DFT results

Formula	Symmetry	System	Method	Remark	ω$_{max}$(Γ) [cm^-1]	measured
monoclinic As$_{2}$BrCClSr$_{2}$	Cm, #8	uniaxial strain ∥ [010]: -1.5%	HSE06 hybrid DFT	without LO-TO splitting	1118	-
rhombohedral Ga$_{2}$Mg$_{2}$O$_{5}$	R3m, #160	-	r2SCAN meta-GGA	without LO-TO splitting	699	-
Nb3Mo3CuAl	Pmm2	-	PET-OMat-S (machine-learned potential)	without LO-TO splitting	332	-
rhombohedral Cd$_{2}$S$_{2}$Se$_{3}$Zn$_{3}$	R3m, #160	under biaxial strain of -2% in the (11$\bar{2}$0) plane	DFT (PBEsol)	without LO-TO splitting	332	-
rhombohedral CdSe$_{4}$TeZn$_{4}$	R3m, #160	at p = 2 GPa	Stillinger-Weber (force field)	without LO-TO splitting	335	-
rutile tin dioxide	-	uniaxial strain ∥ [110]: -0.8%	rigid-ion Morse (force field)	without LO-TO splitting	867	unstrained SnO2 (rutile, P42/mnm): highest zone-centre phonon = 779.5 cm⁻¹ (powder, 80 K, Raman spectroscopy)
ZrTe2	R-3m	+0.5% biaxial strain in the (0001) plane	HSE06+D3(BJ)	without LO-TO splitting	233	-
tetragonal Be$_{2}$HgS$_{4}$Zn	P$\bar{4}$2m, #111	under biaxial strain of -0.5% in the (001) plane	PET-OMAD-S (machine-learned potential)	without LO-TO splitting	547	-
cubic AlMnRuW	F$\bar{4}$3m, #216	-	DFT (PBEsol)	without LO-TO splitting	337	-
AgGaSSe	I212121	-	WC	without LO-TO splitting	334	-
BaLiSi	P63/mmc	-	BLYP	without LO-TO splitting	281	-
CaAl2SnO6	R3	-	DFT (PBEsol)	without LO-TO splitting	720	-
LaIrGe3	I4mm	-	SevenNet-0 (machine-learned potential)	without LO-TO splitting	222	-
rhombohedral As$_{3}$Ga$_{5}$N$_{2}$	R3m, #160	at p = 12 GPa	DFT (PBEsol)	without LO-TO splitting	652	-
orthorhombic CaLuNO	Pmma, #51	-	SevenNet-l3i5 (machine-learned potential)	without LO-TO splitting	561	-
orthorhombic Cr$_{3}$Ti	Immm, #71	-	DFT (PBEsol)	without LO-TO splitting	354	-
trigonal AgCsF$_{6}$Hf	P312, #149	+6.75% [1$\bar{1}$00]/[11$\bar{2}$0] shear strain	r2SCAN meta-GGA	without LO-TO splitting	576	-
trigonal HgPbSe$_{3}$Sn	P3m1, #156	-	PET-MAD-S 1.6 (machine-learned potential)	without LO-TO splitting	151	-
TlSe-type InGaTe2	I4/mcm	at 2 GPa	r2SCAN meta-GGA	without LO-TO splitting	231	-
orthorhombic Ru$_{2}$Ta	Cmmm, #65	-	r2SCAN meta-GGA	without LO-TO splitting	224	-
Zr6CdAg	Pm-3	-	MACE-MPA-0 (machine-learned potential)	without LO-TO splitting	158	-
cubic rhenium trioxide	-	at p = 12 GPa	SOGGA	without LO-TO splitting	813	-
stannite CdCu$_{2}$SiTe$_{4}$	-	under biaxial strain of +2% in the (110) plane	SevenNet-l3i5+D3(BJ) (machine-learned potential)	without LO-TO splitting	344	-
orthorhombic Ge$_{3}$SiSn$_{4}$	Pmm2, #25	-	DFT (PBEsol)	without LO-TO splitting	329	-